{"formula": "PtNi3Si4", "sg": "Pm", "xc": "revPBE", "DOS near EF (about ±0.2 eV) [states/eV per atom]": 0.299}
{"formula": "SiO2", "sg": "C2221", "experiment": "volume = 15.08 Å³/atom (diffraction)", "xc": "DFT (r2SCAN)", "cell volume per atom [Å3/atom]": 15}
{"formula": "B2 CoFe", "sg": "Pm-3m", "case": "at 7.5 GPa", "experiment": "CoFe (ordered CsCl type, Pm-3m) at ambient pressure: saturation moment per atom = 2.5 μB (298 K, atomically ordered, approximate value)", "xc": "SCAN", "net magnetic moment μ [μB/atom]": 2.4}
{"formula": "Na2 Nb1 O6 Ta1", "sg": "P4/mmm", "case": "+3.6% axial strain in the [110] direction", "xc": "HSE06@PBE", "computed energy band gap [eV]": 3.5}
{"formula": "cesium hexafluorosilicate", "sg": "Fm-3m", "case": "same cell size and shape as Tl2SiF6", "xc": "PBE0@PBE", "computed energy band gap [eV]": 11.0}
{"formula": "strontium subnitride", "sg": "R-3m", "xc": "DFT (PBEsol)", "DOS near EF (about ±0.2 eV) [states/eV per atom]": 0.328, "Fermi-surface average of vF [10⁵ m/s]": 4.583}
{"formula": "Ge1 Sb2 Se1 Te3", "case": "nanosheet, in-plane εxx = εyy = +1.5%", "xc": "revPBE", "remark": "doubtful", "EA [eV]": 5.0}
{"formula": "fcc rhodium", "experiment": "volume = 13.75 Å³/atom (diffraction)", "xc": "optB88-vdW", "cell volume per atom [Å3/atom]": 14}